Calculated properties

orthorhombic F6HgRbSc in Pmmm, NM calculation / r2SCAN+rVV10 / mean atomic volume: 17.9 Å3/atom
orthorhombic AsH2O4Rb / DFT-r2SCAN / mean atomic volume: 14.3 Å3/atom
MnRuF8 in C2221 / r2SCAN+U / mean atomic volume: 15.5 Å3/atom
tetragonal Be2CrTi in P4/mmm, NM calculation / DFT-r2SCAN / mean atomic volume: 11.0 Å3/atom
orthorhombic FeSSe3Zn3 in Pmm2 / DFT-HSE06 / mean atomic volume: 22.5 Å3/atom
Tl2WO4 in C2 / DFT-PBE / mean atomic volume: 21.6 Å3/atom
monoclinic ClO2U in C2/m / r2SCAN+rVV10 / mean atomic volume: 19.1 Å3/atom
monoclinic S2Sb2Se in P2_1 / r2SCAN+rVV10 / mean atomic volume: 28.6 Å3/atom
tetragonal AsLiSr in P4/nmm / DFT-PBE / mean atomic volume: 23.6 Å3/atom [measured: AsLiSr (Pnma): volume 23.13 Å³/atom (295 K, diffraction)]
orthorhombic EuGaIrSn in Cmc2_1 / DFT (LDA) / mean atomic volume: 20.0 Å3/atom
orthorhombic CrLiNaO3 in Fddd / r2SCAN+U / mean atomic volume: 9.4 Å3/atom
rhombohedral AlH3O3 in R3c / r2SCAN+U+rVV10 / mean atomic volume: 6.8 Å3/atom [measured: AlH3O3 (P21/c): volume 7.39 Å³/atom (diffraction)]
tetragonal Ac2BaP2 in P4/nmm / DFT-PBE / mean atomic volume: 38.0 Å3/atom
trigonal PdRh2 in P-3m1 / DFT-PBEsol / mean atomic volume: 13.8 Å3/atom
MgCoGa2 in C2/m / DFT-r2SCAN / mean atomic volume: 15.0 Å3/atom
CaIrO3-type Mn2O3 / r2SCAN+U+rVV10 / mean atomic volume: 9.4 Å3/atom [measured: Mn2O3 (Ia-3): volume 10.45 Å³/atom (diffraction)]
monoclinic CdNa2O2 in C2/c / DFT-PBEsol / mean atomic volume: 15.0 Å3/atom
orthorhombic B2FeNi in Pmc2_1 / DFT-PBE / mean atomic volume: 7.9 Å3/atom
hexagonal AgMg5 in P-62m, NM calculation / DFT-r2SCAN / mean atomic volume: 20.6 Å3/atom
cubic Cl2Hg3Te2 in I2_13 / r2SCAN+rVV10 / mean atomic volume: 28.8 Å3/atom [measured: volume 29.01 Å³/atom (diffraction)]
BaGeP2 in I-42d, no spin / DFT-PBE / mean atomic volume: 26.4 Å3/atom
orthorhombic Br3CdRb in Pnma / HSEsol / mean atomic volume: 30.9 Å3/atom
RbZn4As3 in P4/mmm / DFT-r2SCAN / mean atomic volume: 22.4 Å3/atom [measured: volume 22.52 Å³/atom (200 K, diffraction)]
orthorhombic HfLa2O5 in Cmcm / DFT-PBE / mean atomic volume: 14.9 Å3/atom